SevenNet-0 (machine-learned potential) gives full-Heusler MnCo₂Si an E_f of -0.5 eV atom⁻¹. As measured, it has a formation enthalpy of -169.6 kJ/mol (powder, 298 K, high-temperature direct synthesis calorimetry).
r2SCAN+D3(BJ) predicts that tetragonal ordered Mg₀.₅Zn₁.₅SnO₃ (P4mm, #99) has a mean atomic volume of 15 Å³/atom.
PBEsol gives orthorhombic BaIrO₂ (Cmcm, #63) ((010) in-plane biaxial strain of -1%) a mean atomic volume of 17 Å³/atom.
PBEsol+SOC predicts that CrS (P63/mmc) (+2.4% biaxial strain in the (0001) plane, other dimensions held) has a net magnetization of 0.0 Bohr magnetons per atom.
MACE-MPA-0 (machine-learned potential) gives hexagonal zirconium ditelluride (P6₃/mmc, #194) (remark: doubtful: it includes the strain energy of another functional's geometry) a ΔE relative to R3̄m of 71.91 meV atom⁻¹.
revTPSS gives AgZrNO (P4/mmm) a calculated band gap of 0.0 eV.
WC gives tetragonal TiFe₂In (P4/mmm, #123) (↑↑ spin arrangement) a net magnetization of 0.2 Bohr magnetons per atom.
HSE06 gives rhombohedral KNaBeGeCl₆ (R3, #146) a calculated minimum vertical band gap of 5.394 eV.
r2SCAN predicts that 4H-GeC (P63mc) (-1.5% uniaxial strain along [0001]) has a lowest optical phonon frequency at Γ (imaginary shown as negative) of 122.5 1/cm, a mean high-frequency relative permittivity of 7.512, a static refractive index n(0) averaged over directions of 2.741 and a Δn (ne − no) of -0.001.
PBEsol gives tetragonal Ti₄CuAl (P4/mmm, #123) ((110) in-plane biaxial strain of +0.75%) a density of states within about 0.2 eV of the Fermi energy of 0.949 states/eV per atom, an E(ε) − E(0) of 0.736 meV atom⁻¹ and a mean in-plane stress σ∥ (positive = tensile) of 1.131 GPa.
rev-vdW-DF2 gives rocksalt indium monoselenide a mean atomic volume of 25 Å³/atom.
PET-OMAD-S (machine-learned potential) gives monoclinic Ca₂W₂N₅ (C2/m, #12) (applied [010]–[001] shear of +1.5%) an E(ε) − E(0) of 0.664 meV atom⁻¹ and a shear stress τ of 0.953 GPa.